Simulation summary

Q: What does PBE+D3(BJ) give for a two-dimensional (2D) nanosheet of GaS (bilayer, 0° twist, S atop Ga)?
A: The unit-cell edge length a is 3.587 angstrom, the avg. NN distance r$_{NN}$ is 2.342 angstrom, the height difference Δz between the highest and lowest atoms is 12.34 angstrom and the vertical separation of the two layer centers is 7.702 angstrom.

Q: What does GGA-PBEsol give for MnCoAs4 (P2/m)?
A: The unit-cell edge length a is 5.270 angstrom, the lattice parameter b is 2.867 angstrom, the lattice parameter c is 5.956 angstrom, the density is 7.632 g cm⁻³, the avg. NN distance r$_{NN}$ is 2.356 angstrom and the conventional unit-cell parameter β is 90.07 degrees.

Task: estimate the PBE+D3(BJ) result for a sheet of SnTe2 (two layers, parallel, Te over Te).
Answer: unit-cell edge length a 4.054 angstrom, avg. NN distance r$_{NN}$ 2.954 angstrom, height difference Δz between the highest and lowest atoms 10.95 angstrom and vertical separation of the two layer centers 7.350 angstrom

Q: What does r2SCAN+D3(BJ) give for a two-dimensional (2D) nanosheet of Bi$_2$STe$_2$ (bilayer, 180° twist, Te on top of Te)?
A: The unit-cell edge length a is 4.240 angstrom, the avg. NN distance r$_{NN}$ is 3.015 angstrom, the height difference Δz between the highest and lowest atoms is 18.13 angstrom and the vertical separation of the two layer centers is 11.08 angstrom.

Q: What does PBE+D3(BJ) give for a two-dimensional (2D) nanosheet of PtSSe (bilayer, parallel stacking, S over S)?
A: The unit-cell edge length a is 3.644 angstrom, the avg. NN distance r$_{NN}$ is 2.448 angstrom, the height difference Δz between the highest and lowest atoms is 7.412 angstrom and the vertical separation of the two layer centers is 4.858 angstrom.

Task: estimate the PBE+D3(BJ) result for HfS$_8$Ta$_2$Zr (P2/m).
Answer: unit-cell edge length a 6.009 angstrom, lattice parameter b 3.447 angstrom, lattice parameter c 11.50 angstrom, density 6.192 g cm⁻³, avg. NN distance r$_{NN}$ 2.482 angstrom and conventional unit-cell parameter β 90.13 degrees

Task: estimate the GGA-PBEsol result for anatase O$_2$Ti (I4$_1$/amd).
Answer: unit-cell edge length a 3.770 angstrom, lattice parameter c 9.552 angstrom, density 3.908 g cm⁻³, avg. NN distance r$_{NN}$ 1.928 angstrom and Ti–neighbour distance averaged over the 6 closest atoms 1.946 angstrom
Experimentally, O2Ti (I41/amd) has a = 3.787, c = 9.539 Å (powder X-ray diffraction) and a density of 3.84 g/cm³ (anatase, specific gravity).

Q: What does PBE+D3(BJ) give for a two-dimensional (2D) nanosheet of SSeSn (two monolayers stacked with a 180° twist, selenium above sulfur)?
A: The unit-cell edge length a is 3.735 angstrom, the avg. NN distance r$_{NN}$ is 2.636 angstrom, the height difference Δz between the highest and lowest atoms is 9.847 angstrom and the vertical separation of the two layer centers is 6.764 angstrom.

Task: estimate the GGA-PBEsol result for GdLaO$_3$ (P3m1).
Answer: unit-cell edge length a 3.811 angstrom, lattice parameter c 5.931 angstrom, density 7.662 g cm⁻³, avg. NN distance r$_{NN}$ 2.335 angstrom and La–neighbour distance averaged over the 7 closest atoms 2.474 angstrom

Q: What does r²SCAN give for Zr6AlSn (Pm-3)?
A: The unit-cell edge length a is 5.591 angstrom, the density is 6.585 g cm⁻³, the avg. NN distance r$_{NN}$ is 2.847 angstrom and the Zr–neighbour distance averaged over the 14 closest atoms is 3.249 angstrom.

Q: What does PBE+D3(BJ) give for a sheet of ZrSeTe?
A: The unit-cell edge length a is 3.830 angstrom, the avg. NN distance r$_{NN}$ is 2.755 angstrom and the height difference Δz between the highest and lowest atoms is 3.407 angstrom.

Q: What does PBE+D3(BJ) give for a two-dimensional (2D) nanosheet of GeSSe?
A: The unit-cell edge length a is 3.506 angstrom, the avg. NN distance r$_{NN}$ is 2.479 angstrom and the height difference Δz between the highest and lowest atoms is 2.910 angstrom.

Q: What does r2SCAN+rVV10 give for a two-dimensional (2D) nanosheet of Br$_2$Fe (bilayer, 0° twist, Br atop Fe)?
A: The unit-cell edge length a is 3.700 angstrom, the avg. NN distance r$_{NN}$ is 2.605 angstrom, the height difference Δz between the highest and lowest atoms is 9.253 angstrom and the vertical separation of the two layer centers is 6.272 angstrom.

Q: What does GGA-PBEsol give for InN$_2$Sc (I4$_1$/amd)?
A: The unit-cell edge length a is 4.584 angstrom, the lattice parameter c is 9.079 angstrom, the density is 6.538 g cm⁻³, the avg. NN distance r$_{NN}$ is 2.231 angstrom and the In–neighbour distance averaged over the 6 closest atoms is 2.305 angstrom.

Q: What does PBE+D3(BJ) give for a sheet of Cd2PCl?
A: The unit-cell edge length a is 4.304 angstrom, the avg. NN distance r$_{NN}$ is 2.548 angstrom and the height difference Δz between the highest and lowest atoms is 3.797 angstrom.

Q: What does PBE+D3(BJ) give for a two-dimensional (2D) nanosheet of HfSeTe (two monolayers stacked with a 180° twist, tellurium above hafnium)?
A: The unit-cell edge length a is 3.808 angstrom, the avg. NN distance r$_{NN}$ is 2.736 angstrom, the height difference Δz between the highest and lowest atoms is 9.888 angstrom and the vertical separation of the two layer centers is 6.518 angstrom.

Task: estimate the GGA-PBE result for AsBaIPb (Pmm2).
Answer: unit-cell edge length a 4.503 angstrom, lattice parameter b 5.456 angstrom, lattice parameter c 8.382 angstrom, density 4.405 g cm⁻³, avg. NN distance r$_{NN}$ 3.063 angstrom and Pb–neighbour distance averaged over the 2 closest atoms 2.840 angstrom

Task: estimate the r2SCAN+D3(BJ) result for S$_4$SnZr (C2/m).
Answer: unit-cell edge length a 13.33 angstrom, lattice parameter b 3.654 angstrom, lattice parameter c 6.410 angstrom, density 4.059 g cm⁻³, avg. NN distance r$_{NN}$ 2.555 angstrom and conventional unit-cell parameter β 117.6 degrees

Task: estimate the GGA-PBEsol result for CdTe$_2$Zn (P$\bar{4}$m2).
Answer: unit-cell edge length a 4.429 angstrom, lattice parameter c 6.315 angstrom, density 5.805 g cm⁻³, avg. NN distance r$_{NN}$ 2.685 angstrom and Zn–neighbour distance averaged over the 4 closest atoms 2.648 angstrom

Q: What does PBE+D3(BJ) give for a sheet of MoSe2 (two layers, parallel, Se over Mo)?
A: The unit-cell edge length a is 3.280 angstrom, the avg. NN distance r$_{NN}$ is 2.527 angstrom, the height difference Δz between the highest and lowest atoms is 9.703 angstrom and the vertical separation of the two layer centers is 6.354 angstrom.

Task: estimate the PBE+D3(BJ) result for a two-dimensional (2D) nanosheet of CdCl$_2$ (bilayer, parallel stacking, Cl over Cl).
Answer: unit-cell edge length a 3.841 angstrom, avg. NN distance r$_{NN}$ 2.657 angstrom, height difference Δz between the highest and lowest atoms 9.476 angstrom and vertical separation of the two layer centers 6.548 angstrom

Task: estimate the GGA-PBE result for half-Heusler BiGdPt.
Answer: unit-cell edge length a 6.789 angstrom, density 11.91 g cm⁻³, avg. NN distance r$_{NN}$ 2.940 angstrom and Gd–neighbour distance averaged over the 4 closest atoms 2.940 angstrom
As measured, BiGdPt (F-43m) has a = 6.68 Å (single crystal, X-ray diffraction).

Task: estimate the PBE+D3(BJ) result for a two-dimensional (2D) nanosheet of SiTe$_2$ (bilayer, 0° twist, Te atop Si).
Answer: unit-cell edge length a 3.741 angstrom, avg. NN distance r$_{NN}$ 2.710 angstrom, height difference Δz between the highest and lowest atoms 9.858 angstrom and vertical separation of the two layer centers 6.583 angstrom

Q: What does PBE+D3(BJ) give for a two-dimensional (2D) nanosheet of Se$_2$Ta (bilayer, 180° twist, Se above a hollow site)?
A: The unit-cell edge length a is 3.431 angstrom, the avg. NN distance r$_{NN}$ is 2.597 angstrom, the height difference Δz between the highest and lowest atoms is 9.570 angstrom and the vertical separation of the two layer centers is 6.199 angstrom.

Q: What does PBE+D3(BJ) give for a sheet of Bi2Se2Te (two layers, parallel, Se over Bi)?
A: The unit-cell edge length a is 4.203 angstrom, the avg. NN distance r$_{NN}$ is 2.939 angstrom, the height difference Δz between the highest and lowest atoms is 17.38 angstrom and the vertical separation of the two layer centers is 10.08 angstrom.

Q: What does PBE+D3(BJ) give for a two-dimensional (2D) nanosheet of INNb?
A: The unit-cell edge length a is 3.353 angstrom, the avg. NN distance r$_{NN}$ is 2.351 angstrom and the height difference Δz between the highest and lowest atoms is 8.221 angstrom.

Task: estimate the rVV10 result for a two-dimensional (2D) nanosheet of GaGeSbTe$_4$ (bilayer, 0° twist, Te atop Sb).
Answer: unit-cell edge length a 4.165 angstrom, avg. NN distance r$_{NN}$ 2.916 angstrom, height difference Δz between the highest and lowest atoms 25.01 angstrom and vertical separation of the two layer centers 13.90 angstrom

Task: estimate the PBE+D3(BJ) result for a two-dimensional (2D) nanosheet of GaSe.
Answer: unit-cell edge length a 3.770 angstrom, avg. NN distance r$_{NN}$ 2.461 angstrom and height difference Δz between the highest and lowest atoms 4.809 angstrom

Q: What does r²SCAN give for CHfOTi (R3m)?
A: The unit-cell edge length a is 3.151 angstrom, the lattice parameter c is 15.57 angstrom, the density is 9.470 g cm⁻³, the avg. NN distance r$_{NN}$ is 2.188 angstrom and the Ti–neighbour distance averaged over the 6 closest atoms is 2.220 angstrom.

Task: estimate the GGA-PBEsol result for WReP2 (Pmm2).
Answer: unit-cell edge length a 3.124 angstrom, lattice parameter b 3.248 angstrom, lattice parameter c 5.568 angstrom, density 12.70 g cm⁻³, avg. NN distance r$_{NN}$ 2.430 angstrom and W–neighbour distance averaged over the 6 closest atoms 2.433 angstrom

Q: What does GGA-PBE give for NiPtSi$_2$ (Pmc2$_1$)?
A: The unit-cell edge length a is 3.475 angstrom, the lattice parameter b is 5.861 angstrom, the lattice parameter c is 5.409 angstrom, the density is 9.344 g cm⁻³, the avg. NN distance r$_{NN}$ is 2.338 angstrom and the Ni–neighbour distance averaged over the 10 closest atoms is 2.548 angstrom.

Q: What does rev-vdW-DF2 give for a two-dimensional (2D) nanosheet of ClCrP (bilayer, 0° twist, P atop Cl)?
A: The unit-cell edge length a is 3.465 angstrom, the avg. NN distance r$_{NN}$ is 2.352 angstrom, the height difference Δz between the highest and lowest atoms is 8.511 angstrom and the vertical separation of the two layer centers is 5.900 angstrom.